Simulation summary

Ba2MgZnGe2 (C2/m) was studied in r²SCAN, where its V/N equals 29.3 A^3/atom.
TlBr (P6₃/mmc, hexagonal) was studied in PET-OMAD-S (machine-learned potential), where its V/N equals 35.0 A^3/atom. Experimentally, TlBr (Pm-3m) has a volume of 31.52 Å³/atom (diffraction).
ordered Cs₀.₅K₀.₅InO (P1, triclinic) was studied in HSE, where its V/N equals 26.2 A^3/atom.
CuYCd (P6̄2m, hexagonal) was studied in HSEsol, where its V/N equals 20.4 A^3/atom.
MgZn3Se2TeS (Cm) was studied in PET-OMat-S (machine-learned potential), where its V/N equals 25.0 A^3/atom.
CoZr₂Hf (Cmc2₁, orthorhombic) was studied in HSE12s, where its V/N equals 19.9 A^3/atom.
Within GGA-PBEsol, SnGa₆ (P4/nbm, tetragonal) is found to have a V/N of 19.4 A^3/atom.
SnAu₂BaS₄ (I222, orthorhombic) was studied in SevenNet-l3i5 (machine-learned potential), where its V/N equals 28.0 A^3/atom.
Within r²SCAN, ordered K₂AgAuSe₀.₅S₁.₅ (Imm2, orthorhombic) is found to have a V/N of 25.5 A^3/atom.
Within GGA-PBEsol, Cd₂Ag₃CuGe₂Te₈ (C2, monoclinic) is found to have a V/N of 30.4 A^3/atom.
Al₂CuLiSe₄ (I4̄2m, tetragonal) was studied in PBEsol+D3, where its V/N equals 21.6 A^3/atom.
Mo₄Ta₃ (R3̄m, rhombohedral) was studied in PET-OMat-S (machine-learned potential), where its V/N equals 16.7 A^3/atom.
Within r²SCAN, purple plague (AuAl2) (Fm-3m) is found to have a V/N of 18.1 A^3/atom. Experimentally, it has a volume of 18.00 Å³/atom (diffraction).
HfSc5Ru8In2 (P2/m) was studied in GGA-PBEsol, where its V/N equals 16.0 A^3/atom.
Within GGA-PBEsol, FeB-type MnB (Pnma) is found to have a V/N of 8.1 A^3/atom. In experiments on it, the volume is 8.58 Å³/atom (diffraction).
Fe12ZnInGe2 (I4/mmm) was studied in GGA-PBEsol, where its V/N equals 12.0 A^3/atom.
Within PET-OMAD-S+D3(BJ) (machine-learned potential), AgYS₂ (C2, monoclinic) is found to have a V/N of 20.4 A^3/atom.
Within EAM (force field), Cu₄Co₃ (R3, rhombohedral) is found to have a V/N of 11.5 A^3/atom.
CrNa₃SiCO₇ (P2₁/m, monoclinic) was studied in r²SCAN, where its V/N equals 11.4 A^3/atom.
BiCoLa₃ (I4/mcm, tetragonal) was studied in GGA-PBEsol, where its V/N equals 28.8 A^3/atom.
VTiC (I4̄2d, tetragonal) was studied in MACE-MPA-0 (machine-learned potential), where its V/N equals 12.0 A^3/atom.
Mg2Pb2SnS5 (R-3m) was studied in GGA-PBEsol, where its V/N equals 22.0 A^3/atom.
Cu₃AlTi (R3m, rhombohedral) was studied in GGA-PBEsol, where its V/N equals 13.0 A^3/atom.
Within HSE, In₂AuCu₃Ir₂Sc₈ (Pm, monoclinic) is found to have a V/N of 18.7 A^3/atom.
BiLa₄AsPTe (P2/m, monoclinic) was studied in GGA-PBEsol, where its V/N equals 30.6 A^3/atom.
CdIn2SiAs4 (I-42m) was studied in GGA-PBEsol, where its V/N equals 25.9 A^3/atom.
Ti2Zn5Si (Pbam) was studied in GGA-PBEsol, where its V/N equals 14.0 A^3/atom.
AlCdAsSe (R3m, rhombohedral) was studied in r²SCAN, where its V/N equals 25.4 A^3/atom.
Within vdW-DF2, Sr2BaCa3N2Sb2 (Fmmm) is found to have a V/N of 28.0 A^3/atom.
Within GGA-PBEsol, Ba3Sr3Ge2O2 (R-3m) is found to have a V/N of 27.7 A^3/atom.
Ni6GaAl5 (Cmmm) was studied in MACE-MPA-0 (machine-learned potential), where its V/N equals 12.1 A^3/atom.
Mo₂TiSi₆ (C222, orthorhombic) was studied in r²SCAN, where its V/N equals 13.5 A^3/atom.